First-principles data

Calculations on Cd$_{15}$PdTe$_{15}$ (Pc, no. 7) with r2SCAN meta-GGA yield a formation enthalpy of -0.53 eV per atom.
With r2SCAN meta-GGA, we obtain for Sc$_{2}$Co$_{2}$Sn (P4/mbm, no. 127) a volume of 17.2 Å³ per atom.
When CoSi2 (Fm-3m) is measured, the volume is 12.87 Å³/atom (diffraction). With r2SCAN meta-GGA, we obtain for fluorite-type CoSi$_{2}$ a volume of 12.5 Å³ per atom.
With r2SCAN meta-GGA, we obtain for LiScRh$_{4}$Ga$_{2}$ (10$\bar{1}$7) (R$\bar{3}$m, no. 166) a surface energy per unit area of 2.02 J m-2.
Calculations on half-Heusler FeTiTe with r2SCAN meta-GGA yield a volume of 16.6 Å³ per atom.
Calculations on NaGaSiO4 (R3) with r2SCAN meta-GGA yield a total magnetic moment per atom of 0.00 μB/atom.
With r2SCAN meta-GGA, we obtain for LuSc$_{3}$Al$_{8}$ (R3m, no. 160) a total magnetic moment per atom of 0.00 μB/atom.
With HSE06 hybrid DFT, we obtain for spinel MgGa2O4 (Fd-3m) a computed direct band gap of 5.14 eV.
Calculations on the (01-12) surface of V5Al2C3 (R-3m) with r2SCAN meta-GGA yield a surface energy per unit area of 2.24 J m-2.
Calculations on the (11-23) surface of Sc2TaS6 (P-31m) with r2SCAN+D4 yield a workfunction of 6.40 eV.
Calculations on SrCaEr$_{6}$Ir$_{14}$Si$_{14}$ (P4mm, no. 99) with r2SCAN meta-GGA yield a formation enthalpy of -1.12 eV per atom.
With r2SCAN+rVV10, we obtain for U$_{2}$V$_{2}$O$_{9}$(SeO$_{4}$)$_{2}$ (P$\bar{1}$, no. 2) a bulk modulus K of 24 GPa.
Calculations on Li$_{2}$PtSn (110) (F$\bar{4}$3m, no. 216) with r2SCAN+rVV10 yield a surface energy per unit area of 1.07 J m-2.
With r2SCAN meta-GGA, we obtain for the (100) surface of NiTi4S8 (F-43m) (no spin) a surface energy per unit area of 0.43 J m-2.
With r2SCAN meta-GGA, we obtain for Hf2In2N (P63/mmc) a decomposition energy (negative if stable) of 37 meV per atom and a density of states at the Fermi level of 0.38 per eV per atom.
Calculations on the (100) surface of L10 PtZn (P4/mmm) with r2SCAN meta-GGA yield a workfunction of 4.34 eV.
Calculations on interstitial H in MgZn$_{3}$Po$_{4}$ (P$\bar{4}$3m, no. 215) with r2SCAN+rVV10, against HSE06's band edges yield a donor level below the CBM of 0.05 eV, an acceptor CTL w.r.t. VBM of 0.74 eV, a depth ΔE of the deepest defect level from the closer of E$_{c}$ and E$_{v}$ of 0.05 eV and an E$_{f}$(H_i⁺, E$_{F}$ = E$_{VBM}$) of 1.21 eV.
With r2SCAN meta-GGA, we obtain for La2Ir2O7 (Pnnm) a total magnetic moment per atom of 0.00 μB/atom.
With r2SCAN meta-GGA, we obtain for MgZn2BeS4 (Pc) a total magnetic moment per atom of 0.00 μB/atom.
Calculations on NaMg$_{2}$Sc$_{2}$Zr$_{2}$N$_{3}$ (P$\bar{3}$m1, no. 164) with r2SCAN meta-GGA yield a volume of 17.0 Å³ per atom.
Calculations on the (10-1) surface of Cr2VBO6 (P21/c) with r2SCAN meta-GGA yield a surface energy per unit area of 1.67 J m-2.
Calculations on Li$_{2}$GeO$_{3}$ (Cmc2$_{1}$, no. 36) with r2SCAN meta-GGA yield a formation enthalpy of -2.13 eV per atom.
With optB86b-vdW, we obtain for Na6BiNb5F36 (P1) a ρ$_{calc}$ of 3.53 g/cm³ and a decomposition energy (negative if stable) of 44 meV per atom.
With r2SCAN meta-GGA, we obtain for BaPt63 (Fm-3m) a ρ$_{calc}$ of 20.76 g/cm³, a decomposition energy (negative if stable) of 79 meV per atom, a cohesive energy per atom of 5.60 eV per atom and a density of states at the Fermi level of 1.65 per eV per atom.